First-principles data

formula; symmetry; theory; remark; volume [Å³ per atom]; lab value
SnSi4C; Imm2; r²SCAN; -; 18.5; -
PdCuO2; R-3m; GGA-PBEsol; -; 10.9; -
Sc4RuZnGa2; R-3m; GGA-PBEsol; -; 17.4; -
La4Cs4SeS3Te4; R3m; HSE; -; 38.3; -
La10Co2InSn; I4/mmm; r²SCAN; -; 29.7; -
Ti8Al3Ga3; C2/m; HSE; -; 15.8; -
BaSrLa2Co4O10; I4/mmm; r2SCAN+rVV10; doubtful: the cells may be in different spin or electronic states, so their differences needn't come from the stated change; 12.9; -
MgCd2Sn2Se5; R3m; GGA-PBEsol; -; 23.5; -
D023 ZrAl3; -; PET-OMat-S (machine-learned potential); -; 17.5; volume = 17.34 Å³/atom (diffraction)
LaIrRhSnP; P4/nmm; PET-OMat-S (machine-learned potential); -; 19.1; -
MgS2C2O6F6; R-3; r2SCAN+D3(BJ); -; 12.9; -
MgAg8In2; C2/m; GGA-PBEsol; -; 17.6; -